When TaNbTc2 [Fm-3m] is calculated with r2SCAN, the mean Fermi velocity is 5.328 10⁵ m/s.
When intermetallic ZrVMnOs [F-43m] is calculated with PBE, the mean Fermi velocity is 3.727 10⁵ m/s.
We ran WC on titanium sulfide (TiS) [P-6m2] and found that its mean Fermi velocity is 2.506 10⁵ m/s.
When hcp Ni is calculated with vdW-DF-C09 (remark: doubtful), the mean Fermi velocity is 2.006 10⁵ m/s.
We ran LDA on CrB-type CaSi [Cmcm] (remark: doubtful) and found that its mean Fermi velocity is 3.463 10⁵ m/s.
When In [P6₃/mmc] is calculated with PBE (remark: doubtful), the mean Fermi velocity is 9.552 10⁵ m/s.
When intermetallic TiCo₂Hg [Fm-3m] is calculated with PBE, the mean Fermi velocity is 2.765 10⁵ m/s.
We ran PBE on manganese iron silicide (MnFe₂Si) [Fm-3m] and found that its mean Fermi velocity is 1.352 10⁵ m/s, its spin polarisation near the Fermi level is 98.09 % and its largest spin moment on one atom is 2.652 μB.
We ran LDA on titanium sulfide (TiS₂) [P-3m1] and found that its mean Fermi velocity is 3.593 10⁵ m/s.
We ran LDA on CdSe [Fm-3m] and found that its mean Fermi velocity is 4.699 10⁵ m/s.
We ran r2SCAN on Ce₂NAs [R-3m] and found that its mean Fermi velocity is 0.977 10⁵ m/s.
We ran r2SCAN on NiAs-type PtBi and found that its mean Fermi velocity is 9.287 10⁵ m/s.
We ran LDA on cubic Mn3Ga [Fm-3m] (remark: not the ground state) and found that its mean Fermi velocity is 1.764 10⁵ m/s and its largest spin moment on one atom is 0.000 μB. Experimentally, Mn3Ga (I4/mmm) has an ordered moment of 2 μB (powder, for Mn, neutron diffraction).
When 1T-PtSSe is calculated with vdW-DF-C09, the mean Fermi velocity is 4.043 10⁵ m/s.
When gallium selenide (GaSe) [P6₃/mmc] is calculated with LDA (remark: doubtful), the mean Fermi velocity is 6.901 10⁵ m/s.
When intermetallic TiVMnFe [P4mm] is calculated with AM05, the mean Fermi velocity is 3.486 10⁵ m/s.
We ran PBEsol on WC-type VN and found that its mean Fermi velocity is 2.528 10⁵ m/s.
When copper chromium selenide (CuCrSe₂) [R3m] is calculated with PBEsol, the mean Fermi velocity is 1.991 10⁵ m/s and the largest spin moment on one atom is 2.756 μB.
When α-Gd is calculated with RPBE, the mean Fermi velocity is 3.551 10⁵ m/s and the largest spin moment on one atom is 7.813 μB. Measurements on it find an ordered moment of 6.44 μB (single crystal, for Gd, local 4f moment by spin density integration, below saturation at unstated measurement temperature, excludes conduction electron polarization, polarized neutron diffraction).
When alpha-NiS [P6₃/mmc] is calculated with WC (remark: doubtful), the mean Fermi velocity is 3.517 10⁵ m/s.
When intermetallic RuCoAl [I4mm] is calculated with PBEsol, the mean Fermi velocity is 2.757 10⁵ m/s, the spin polarisation near the Fermi level is 8.75 %, the shear modulus (Hill average) is 105.2 GPa, the Young's modulus (Hill average) is 271.2 GPa, the elastic constant C11 is 314.9 GPa and the elastic constant C12 is 147.2 GPa.
We ran PBE on L11 CuNi [R-3m] and found that its mean Fermi velocity is 3.479 10⁵ m/s.
We ran LDA (VWN) on MgPb [Pmma] and found that its mean Fermi velocity is 11.28 10⁵ m/s.
When ruthenium antimonide (Ru₃Sb) [Pm-3m] is calculated with RPBE (remark: doubtful), the mean Fermi velocity is 2.373 10⁵ m/s.
We ran PBEsol on InAlNSb [R3m] (remark: doubtful) and found that its mean Fermi velocity is 4.076 10⁵ m/s.
When zirconium nitride (ZrN) [P6₃/mmc] is calculated with PBE (remark: doubtful), the mean Fermi velocity is 4.704 10⁵ m/s.
We ran PBE on PdCoO₂ delafossite and found that its mean Fermi velocity is 5.641 10⁵ m/s.
When Cu3Au-type Pt₃Zn is calculated with LDA (VWN) (remark: doubtful), the mean Fermi velocity is 4.060 10⁵ m/s.
We ran PBE on ordered Hf₀.₅Zr₀.₅N [P-6m2] (remark: doubtful) and found that its mean Fermi velocity is 5.674 10⁵ m/s.
When Ag is calculated with LDA, the mean Fermi velocity is 13.86 10⁵ m/s.
When CoNiGeSi [P4mm] is calculated with PBE, the mean Fermi velocity is 3.559 10⁵ m/s.
When B2 HfCo [Pm-3m] is calculated with PBE (remark: not the ground state), the mean Fermi velocity is 3.666 10⁵ m/s.